Computed values

InB3P4 in P-4m2 | PBEsol+D3 | N(E) within ~0.2 eV of E_F 0.096 states/eV per atom
ordered Ba1.5Sr0.5NBr in Pm | PBEsol (remark: doubtful) | hole eff. mass (directional harmonic avg.) 1.658 m_0
antifluorite dipotassium selenide in Fm-3m | PBE | conduction-band effective mass 0.32 m_0
c-boron monoarsenide, +2.4% biaxial strain in (001), no Poisson relaxation | PBEsol | average nearest-neighbour interatomic distance 2.103 Å | shortest bond length from B to its first coordination sphere 2.103 Å | distance from B to its farthest first-shell neighbor 2.103 Å
tetragonal rutile tin(IV) oxide, -1.5% isotropic strain within the (001) plane | MACE-MPA-0 (machine-learned potential) | strain-induced change in total energy 4.737 meV atom⁻¹ | average in-plane stress (tensile positive) -4.118 GPa
palladium in Fm-3m, uniaxially strained by +1.2% along [001] | PBE | N(E) within ~0.2 eV of E_F 2.257 states/eV per atom | average electron speed at the Fermi level 2.767 10⁵ m/s | orientationally averaged unscreened plasma frequency 6.945 eV | in-plane Drude plasma frequency 6.938 eV | ω_p ∥ c 6.959 eV | ρ_0λ averaged over transport directions 4.354 10⁻¹⁶ Ω m² [experiment: unstrained Pd (Fm-3m): plasma energy 6.5 eV (crystalline, Drude range up to 0.16 eV, damping 0.16 eV, optical), plasma energy 5.67 eV (from infrared Drude fit, optical), plasma energy 6.5 eV (crystalline, Drude fit)]
GeSi3 in P-4m2 | PBEsol (remark: without LO-TO splitting) | top zone-centre optical mode 487 1/cm [experiment: Si0.75Ge0.25 (diamond-type random alloy, Fd-3m): highest zone-centre phonon 502 cm⁻¹ (film, 300 K, Raman scattering)]
wurtzite CdTe in P63mc | PET-OMAD-S (machine-learned potential) | Hill shear modulus 13.04 GPa | isotropic Young's modulus in the Voigt–Reuss–Hill (VRH) scheme 35.33 GPa | total energy per atom referenced to the zinc-blende (B3) structure 1.33 meV atom⁻¹ | polycrystalline Poisson's ratio ν (Hill average) 0.354 | polycrystalline longitudinal sound velocity 3.153 km/s | transverse elastic wave velocity in the polycrystal 1.498 km/s [experiment: CdTe (F-43m): shear modulus 14.2 GPa, Young's modulus 37.3 GPa; CdTe (zincblende, F-43m): Poisson's ratio 0.41, longitudinal speed of sound 3.35 km/s, transverse speed of sound 1.7 km/s (300 K)]
aluminium antimonide in F-43m, +4.5% isotropic strain within the (001) plane | GW (G₀W₀@LDA) | calculated minimum direct energy gap 1.371 eV [experiment: unstrained AlSb (F-43m): smallest direct gap 2.3 eV (300 K)]
lanthanum disilicide in I4/mmm | r2SCAN | calculated density 4.126 g/cm3 | average nearest-neighbour interatomic distance 2.468 Å | lattice parameter along the a axis 4.374 Å | lattice parameter c 8.207 Å | average Si-site bond length (first coordination sphere) 2.201 Å [experiment: LaSi2 (tetragonal, ThSi2 type, I41/amd): density 5 g/cm³]
dimagnesium silicide in Fm-3m | PBE (remark: without LO-TO splitting) | top zone-centre optical mode 273 1/cm [experiment: highest zone-centre phonon 267 cm⁻¹ (at 300 K)]
ordered Cd0.5Hg0.5S in P-4m2 | PET-OMAD-S (machine-learned potential) (remark: without LO-TO splitting) | top zone-centre optical mode 276 1/cm
ordered AlP0.5As0.5 in P-4m2, +4.5% biaxial strain in (001), no Poisson relaxation | GW (G₀W₀@PBEsol) | calculated energy band gap 1.87 eV
rhombohedral BaTiO3 in R3m, +0.5% biaxial strain in the (0001) plane | PBEsol | strain-induced change in total energy 0.596 meV atom⁻¹ | average in-plane stress (tensile positive) 1.625 GPa
zinc telluride in F-43m, -0.8% isotropic strain within the (001) plane | r2SCAN | strain-induced change in total energy 0.742 meV atom⁻¹ | average in-plane stress (tensile positive) -0.554 GPa
B2 AlNi | PET-OMAD-S (machine-learned potential) | polycrystalline Poisson's ratio ν (Hill average) 0.325 | polycrystalline longitudinal sound velocity 6.262 km/s | transverse elastic wave velocity in the polycrystal 3.186 km/s | Debye temperature from elastic constants 467.8 K [experiment: Poisson's ratio 0.313 (polycrystal, 295 K)]
ilmenite-type zinc metasilicate in R-3 | PBE (remark: doubtful: it includes the strain energy of another functional's geometry) | ΔH_f -2.10 eV atom⁻¹ [experiment: ZnSiO3 (orthorhombic, Pbca): formation enthalpy -1232 kJ/mol]
ordered CdTe0.25Se0.75 in Cm | PET-OMAD-S (machine-learned potential) | atomic volume 29.6 Å^3/atom
PbFCl-type BaFBr | PBEsol | calculated density 5.298 g/cm3 | average nearest-neighbour interatomic distance 2.893 Å | lattice parameter along the a axis 4.471 Å | lattice parameter c 7.407 Å | Br-site bond length averaged over the 9 nearest neighbours 3.401 Å [experiment: density 4.96 g/cm³ (tetragonal), a = 4.508 Å]
cubic zirconium(IV) carbide, +0.75% isotropic strain within the (001) plane | PBEsol | atomic volume 12.9 Å^3/atom [experiment: unstrained ZrC (Fm-3m): volume 12.98 Å³/atom (298 K, diffraction)]
zinc-blende aluminium arsenide | PBEsol (remark: doubtful) | atomic volume 22.9 Å^3/atom [experiment: volume 22.67 Å³/atom (diffraction)]
TiMoC in I-4m2 | PET-MAD-S 1.6 (machine-learned potential) | c44 87.22 GPa | polycrystalline Poisson's ratio ν (Hill average) 0.273 | polycrystalline longitudinal sound velocity 7.032 km/s | transverse elastic wave velocity in the polycrystal 3.931 km/s | Debye temperature from elastic constants 556.0 K
rock-salt BaS in Fm-3m, -0.5% biaxial strain in the (001) plane | PBEsol | bulk modulus B 48 GPa [experiment: unstrained BaS (Fm-3m): bulk modulus 55.6 GPa]
NiB in Cmcm, at 6 GPa | PBEsol | N(E) within ~0.2 eV of E_F 0.275 states/eV per atom | average electron speed at the Fermi level 4.888 10⁵ m/s | orientationally averaged unscreened plasma frequency 4.984 eV | ρ_0λ averaged over transport directions 10.90 10⁻¹⁶ Ω m²